AuNiTe2 [R-3m, #166], at the lattice parameters of AgNiTe2; TM; density of states within about 0.2 eV of the Fermi level: 0.639 states/eV per atom; mean Fermi velocity: 6.317 10⁵ m/s
In2GaN2As [P3m1, #156], shear strain of +1.5% between the [1-100] and [11-20] directions; MACE-MPA-0 (machine-learned potential) (remark: without LO-TO splitting); highest zone-center phonon: 535 cm-1
Pt3InC [Pm-3m, #221]; DFT-HSE06; density of states within about 0.2 eV of the Fermi level: 0.342 states/eV per atom
Sr3CaS3O [P4/mmm, #123]; DFT-PBEsol; hole mass (harmonic mean over directions): 0.916 m_e; shear modulus (Hill average): 39.30 GPa; Young's modulus (Hill average): 96.57 GPa; highest zone-centre vibration of the computed cell: 270.2 cm⁻¹; Poisson's ratio (Hill average): 0.229; longitudinal speed of sound in a polycrystal: 5.544 km/s
Heusler NbCo2Al [Fm-3m, #225], +0.8% biaxial strain parallel to (001); r2SCAN+SOC; density of states within about 0.2 eV of the Fermi level: 0.213 states/eV per atom; largest spin moment on one atom: 1.189 μB; largest orbital moment on one atom, in size: 0.033 μB [expt.: unstrained NbCo2Al (Fm-3m): ordered moment = 0.67 μB (for Co)]
KAuC2 [P42/mmc, #131], +2.4% equibiaxial strain in (001), other strain components zero; DFT-r2SCAN; lowest optical phonon at the zone centre (negative if imaginary): 24.26 cm⁻¹; mean electronic relative permittivity: 3.703; long-wavelength refractive index (mean over directions): 1.924; birefringence (extraordinary less ordinary index): -0.303
Li3As (lithium arsenide) [Fm-3m, #225]; WC; volume: 14.4 Å³/atom [expt.: Li3As (P63/mmc): volume = 16.27 Å³/atom (diffraction)]
CaF2-type nickel disilicide, -0.75% biaxial strain parallel to (110); r2SCAN+rVV10; volume: 12.8 Å³/atom [expt.: unstrained NiSi2 (Fm-3m): volume = 13.17 Å³/atom (diffraction)]
ScBiS2 [C2/c, #15], -2.4% strain applied along the [010] axis; DFT-HSE06; volume: 24.3 Å³/atom
MgScHf [P4/nmm, #129]; optB88-vdW; density of states within about 0.2 eV of the Fermi level: 0.907 states/eV per atom
Ga3AlAsSb3 [P3m1, #156], -3% strain applied along the [11-20] axis; r2SCAN+SOC; density of states within about 0.2 eV of the Fermi level: 0.018 states/eV per atom; energy relative to the unstrained cell: 7.535 meV/atom; uniaxial stress, positive in tension: -2.985 GPa
SbRh3 [Pm-3m]; r2SCAN+SOC; volume: 15.2 Å³/atom
MgCN2 (magnesium cyanamide) [R-3m, #166]; SCAN; computed band gap: 4.32 eV
SrMgSb [I4/mmm, #139]; DFT-HSE06; bulk modulus: 40 GPa
AlSbO2 [C2/m, #12]; MACE-MPA-0 (machine-learned potential); highest zone-centre vibration of the computed cell: 542.3 cm⁻¹
BaLaAgS3 [Cmcm], -1.5% uniaxial strain along [001]; DFT-PBEsol; lowest optical phonon at the zone centre (negative if imaginary): 49.34 cm⁻¹